{"formula": "CsK2PdF5", "sg": "P4/mbm", "xc": "HSE", "mean atomic volume [Å^3/atom]": 19.3}
{"formula": "ZnPt(CN)4", "sg": "I4/mmm", "xc": "r²SCAN", "mean atomic volume [Å^3/atom]": 18.0}
{"formula": "Ba3CuAg", "sg": "P-6m2", "xc": "r²SCAN", "mean atomic volume [Å^3/atom]": 45.0}
{"formula": "RbBiTe2", "sg": "R-3m", "xc": "r²SCAN+rVV10", "mean atomic volume [Å^3/atom]": 38.2}
{"formula": "SrMg2N2", "sg": "P-3m1", "xc": "r²SCAN+rVV10", "mean atomic volume [Å^3/atom]": 14.2}
{"formula": "W2TcAsSe5", "sg": "Cm", "xc": "optB86b-vdW", "mean atomic volume [Å^3/atom]": 20.3}
{"formula": "antiperovskite Co3SnN", "xc": "r²SCAN", "mean atomic volume [Å^3/atom]": 11.4}
{"formula": "clinopyroxene ZnSiO3", "xc": "r²SCAN+rVV10", "mean atomic volume [Å^3/atom]": 10.9, "lab value": "volume = 11.05 Å³/atom (diffraction)"}
{"formula": "AlSnO(BO3)", "sg": "Pnma", "xc": "r²SCAN+rVV10", "mean atomic volume [Å^3/atom]": 11.5}
{"formula": "CsHF2", "sg": "Immm", "xc": "r²SCAN", "mean atomic volume [Å^3/atom]": 21.3}
{"formula": "BeIn2Te4", "sg": "I-4", "xc": "r²SCAN+rVV10", "mean atomic volume [Å^3/atom]": 31.6}
{"formula": "CuTlSi2P4", "sg": "I-4", "xc": "HSE", "mean atomic volume [Å^3/atom]": 19.8}
{"formula": "La2NiIrSi2", "sg": "Imm2", "xc": "r²SCAN+rVV10", "mean atomic volume [Å^3/atom]": 20.9}
{"formula": "Th2IrSi3", "sg": "Imm2", "xc": "r²SCAN", "mean atomic volume [Å^3/atom]": 20.7}
{"formula": "YIr3GaSi", "sg": "Imma", "xc": "r²SCAN", "mean atomic volume [Å^3/atom]": 16.6}
{"formula": "ordered Fe3Ge0.5Si0.5", "sg": "Fm-3m", "xc": "r²SCAN", "mean atomic volume [Å^3/atom]": 12.0}